| crystal | symmetry | measured | method | average volume per atom [Å³ per atom] |
|---|---|---|---|---|
| BaSeF | Cmce | - | DFT (r2SCAN) | 25.6 |
| Hf2Na6O7 | P-1 | - | DFT (r2SCAN) | 12.9 |
| Sc2HCl2 | C2/m | - | DFT (r2SCAN) | 19.1 |
| AlHgSbTe | R3m | - | r2SCAN+rVV10 | 31.6 |
| SnNa4Ge2S6 | C2 | - | hybrid DFT (HSE06) | 23.6 |
| TiHf2O6 | P4_2/mnm | - | r2SCAN+rVV10 | 11.7 |
| RuLa5Te4 | I4/m | - | hybrid DFT (HSE06) | 33.2 |
| ZrCu2Zn | Fm-3m | volume 14.75 Å³/atom (diffraction) | DFT (r2SCAN) | 14.6 |
| RhNi2La2 | Immm | - | DFT (r2SCAN) | 19.6 |
| Ba2CaRhV2F14 | C2/c | - | r2SCAN+U | 14.0 |
| In3GaSb4 | I-42m | - | r2SCAN+rVV10 | 33.0 |
| ZrY6O12 | R-3 | - | r2SCAN+rVV10 | 13.7 |
| CoNa2GeO4 | Pc | volume 13.38 Å³/atom (diffraction) | r2SCAN+U | 13.3 |
| VHfP | P-62m | - | DFT (r2SCAN) | 15.1 |
| Y12Co6Al | Im-3 | - | DFT (r2SCAN) | 24.1 |
| CuY2Ge3 | Fmmm | - | r2SCAN+rVV10 | 19.6 |
| rock-salt NaCl | - | volume 22.42 Å³/atom (295 K, diffraction) | hybrid DFT (HSE06) | 22.5 |
| Ti2Sr5N6 | C2/c | - | r2SCAN+rVV10 | 18.2 |
| ordered CdSn0.5Ge0.5N2 | Pmn2_1 | - | DFT (r2SCAN) | 14.3 |
| ScYSe2 | R3m | - | r2SCAN+rVV10 | 22.1 |
| GaZn2O2N | P6_3mc | - | hybrid DFT (HSE06) | 11.7 |
| Ti2Ga3Al | Cmmm | - | DFT (r2SCAN) | 15.4 |
| CoMoB2 | Pnma | - | DFT-PBEsol | 8.9 |
| AgLuTe2 | P3m1 | - | r2SCANh | 31.0 |
| ScAu4In | C2/m | - | DFT (r2SCAN) | 18.7 |
| ilmenite BiNaO3 | - | volume 14.31 Å³/atom (diffraction) | hybrid DFT (HSE06) | 14.4 |
| LiRbO | Pnma | volume 17.11 Å³/atom (diffraction) | DFT (r2SCAN) | 16.9 |
| TbNi6Ge4 | P-6m2 | - | DFT (r2SCAN) | 13.5 |
| Au5K | P6/mmm | volume 20.75 Å³/atom (diffraction) | DFT (r2SCAN) | 21.4 |
| Ca4MgAl2Si3O14 | P1 | - | DFT (r2SCAN) | 12.6 |
| Ga5AgSe8 | P-42m | - | DFT (r2SCAN) | 25.1 |
| Sr6ScGaB6O18 | R-3 | - | hybrid DFT (HSE06) | 11.9 |